Computed values

- Ag8AuSc7Se16O64 [C2/m, no. 12]: r2SCAN meta-GGA crystallographic density D_x 4.31 g/cm³, E_compound − E_competing phases 25 meV atom⁻¹, atomization energy per atom 4.06 eV per atom
- Cu2Nb2GeSi [P4mm, no. 99]: r2SCAN meta-GGA mean atomic volume 14 Å³/atom
- Sr2SiS4 [P21/m]: evGW0 calculated bandgap energy 5.0 eV; vs experimental value: band gap 4.35 eV (monoclinic P21/m, powder, diffuse reflectance)
- Sc3SbS6 [R-3]: r2SCAN+rVV10 crystallographic density D_x 3.38 g/cm³, E_compound − E_competing phases 66 meV atom⁻¹, atomization energy per atom 5.05 eV per atom
- MgNaAs [P4/nmm, no. 129]: r2SCAN meta-GGA ΔH_f -0.8 eV per atom
- YLaGe2O7 [Imma, no. 74]: r2SCAN meta-GGA ΔH_f -2.8 eV per atom
- Pt2PdCo [P4/mmm, no. 123]: r2SCAN meta-GGA mean atomic volume 14 Å³/atom
- K2CuVSe4 [Fddd], (011) surface: r2SCAN meta-GGA (remark: perhaps lowered by a distortion) surface energy σ 0.1 J/m^2
- CuAc2O4 [Pbcm, no. 57]: r2SCAN meta-GGA bulk modulus 122 GPa
- (001)-oriented WNbB surface [Cmcm, no. 63]: r2SCAN meta-GGA surface energy σ 3.8 J/m^2
- Ti2Fe4SnSi [P4/mmm], (001) surface: r2SCAN meta-GGA (remark: may be polar) surface energy σ 2.0 J/m^2
- AgPtRe [P4/nmm, no. 129], spin-paired calculation: r2SCAN meta-GGA ΔH_f -0.1 eV per atom
- CaH3IO6 [R3]: r2SCAN+rVV10 mean atomic volume 11 Å³/atom
- ThSc7N8 [Fm-3m, no. 225]: r2SCAN meta-GGA crystallographic density D_x 5.57 g/cm³, E_compound − E_competing phases 90 meV atom⁻¹, atomization energy per atom 6.56 eV per atom, DOS at E_F 0.12 per eV per atom
- Al3UMo4O20 [P-1]: r2SCAN meta-GGA crystallographic density D_x 4.04 g/cm³, E_compound − E_competing phases 117 meV atom⁻¹, atomization energy per atom 5.85 eV per atom
- Ca2Ta6C7 [P-3m1]: r2SCAN meta-GGA crystallographic density D_x 10.67 g/cm³, E_compound − E_competing phases 64 meV atom⁻¹, atomization energy per atom 7.54 eV per atom, DOS at E_F 0.25 per eV per atom
- TiAl2Ge [I4/mmm], (114) surface: r2SCAN meta-GGA workfunction 4.1 eV
- Zr5Te4 [I4/m, no. 87]: r2SCAN+rVV10 shear modulus G 37 GPa, Young's modulus E 95 GPa
- ZnB4O7 [Cmcm], (110) surface: r2SCAN meta-GGA surface energy σ 0.6 J/m^2
- TiAcO3 [Pm-3m, no. 221]: r2SCAN meta-GGA ΔH_f -3.5 eV per atom
- Ca3Pb4Se7 [R3]: r2SCAN+rVV10 ΔH_f -1.4 eV per atom
- (001)-oriented Ti4N5 surface [I4/m, no. 87]: DFT (PBEsol) surface energy σ 1.3 J/m^2
- (001)-oriented Ga3Ta surface [I4/mmm, no. 139]: r2SCAN meta-GGA surface energy σ 1.4 J/m^2
- LaMg2Zn4 [I4/mmm], (101) surface: the study of adsorption in HSE06 (starting from r2SCAN's structures) HSE06 adsorption energy of OH -1.55 eV, chlorine adsorption energy calculated with the HSE06 hybrid functional -2.18 eV, ΔE_ads(Cl) − ΔE_ads(OH) (HSE06) -0.64 eV